Ti₄Ag₉C₃ (space group R-3m) / PBEsol / volume per atom 14 Å³ per atom
MgZn2-type TmRe₂ / r2SCAN / volume per atom 18 Å³ per atom
MgGaF₃ (space group R3m) / r²SCAN+rVV10 / volume per atom 13 Å³ per atom
HfZnGa₂ (space group P4/mmm) / PBEsol / volume per atom 16 Å³ per atom
CdGa₂SnP₄ (space group I-42m) / HSE06+D3 / volume per atom 22 Å³ per atom
Tl₂CaSe₂ (space group R-3m) / r²SCAN+rVV10 / volume per atom 30 Å³ per atom
B₂P₂H₁₀ (space group P1) / r²SCAN+rVV10 / volume per atom 10 Å³ per atom
CoRuSi2 (space group P21) / r2SCAN / volume per atom 12 Å³ per atom
Al₂O₃ (space group R-3) / r2SCAN / volume per atom 9 Å³ per atom [experiment: Al2O3 (R-3c): volume 8.47 Å³/atom (diffraction)]
Ta₂Ir₂GaAs (space group I-42d) / HSE06 / volume per atom 18 Å³ per atom
ThAu2Sn (space group P63/mmc) / r2SCAN / volume per atom 23 Å³ per atom
MgIn₄ON₄ (space group Cmc2₁) / r²SCAN+rVV10 / volume per atom 15 Å³ per atom